TiTa2NbAl12 [Pmmm]
functional: DFT-PBE
volume: 16.0 Å³/atom

γ-SnF2, (001)-plane biaxial strain: +2%
functional: DFT-PBEsol
volume: 17.9 Å³/atom
measured: unstrained SnF2 (P212121): volume 18.11 Å³/atom (diffraction)

Pd3CuSn4 [P-3m1, No. 164], using the Au3CuSn4 cell parameters
functional: DFT-PBE
calculated band gap: 0.00 eV

Ag2In [R-3m, No. 166]
functional: DFT-PBE
remark: doubtful: it includes the strain energy of another functional's geometry
formation energy: 0.05 eV/atom

Ga3As2Sb [P3m1, No. 156], using the In3As2Sb cell parameters
functional: SevenNet-l3i5 (machine-learned potential)
shear modulus (Hill average): 21.49 GPa
Young's modulus (Hill average): 46.65 GPa
elastic constant C11: 48.32 GPa
elastic constant C12: 4.99 GPa
elastic constant C13: 2.42 GPa
elastic constant C33: 52.44 GPa

SrCaZrTiO6 [I-4, No. 82], under uniaxial strain of -2% in the [100] direction
functional: PET-MAD-S 1.6+D3(BJ) (machine-learned potential)
energy relative to the unstrained cell: 3.410 meV/atom
uniaxial stress, positive in tension: -4.434 GPa

MnPd [Pm-3m]
functional: DFT (LDA)
remark: not the ground state
density of states within about 0.2 eV of the Fermi level: 0.647 states/eV per atom
mean Fermi velocity: 5.314 10⁵ m/s
elastic constant C11: 153.4 GPa
elastic constant C12: 182.5 GPa
elastic constant C44: 102.2 GPa
largest spin moment on one atom: 3.722 μB
measured: MnPd (CuAuI type, P4/mmm): ordered moment 4.4 μB (for Mn, 298 K, neutron diffraction)

wurtzite ZnS [P63mc], +2.4% biaxial strain in the (0001) plane
functional: MACE-MPA-0 (machine-learned potential)
volume: 21.0 Å³/atom
measured: unstrained ZnS (P63mc): volume 19.81 Å³/atom (diffraction)

CuAu-ordered AlGaAs2 [P-4m2], +1.5% biaxial strain in the (110) plane
functional: PBE+D3
volume: 23.7 Å³/atom

Zn8S5Se3 [P3m1, No. 156], under uniaxial strain of -1% in the [1-100] direction
functional: DFT-PBEsol
volume: 20.3 Å³/atom

MgO2 [Pa-3, No. 205], (110)-plane biaxial strain: +1%
functional: PET-MAD-S 1.6 (machine-learned potential)
volume: 9.6 Å³/atom

L12 ZrAl3
functional: DFT-PBE
remark: doubtful
mean Fermi velocity: 7.056 10⁵ m/s

CsAuSe [Cmcm], +2.25% biaxial strain in the (001) plane, other dimensions held
functional: DFT-PBEsol
mean distance to the nearest neighbour: 2.822 Å
shortest distance from Se to its first shell of neighbours: 2.424 Å
longest distance from Se to its first shell of neighbours: 2.424 Å

Ba2CoSO6 [C2]
functional: PBE+U
calculated gap between filled and empty bands at the mesh's k-points, which can be wider than the band gap (0 if under 0.1 eV): 2.01 eV

SnF2Br2 [Cmmm, No. 65], (010)-plane biaxial strain: -2.4%
functional: rVV10
mean electron effective mass: 0.32 m_e

CdZnTe2 [P3m1]
functional: DFT-r2SCAN
volume: 31.6 Å³/atom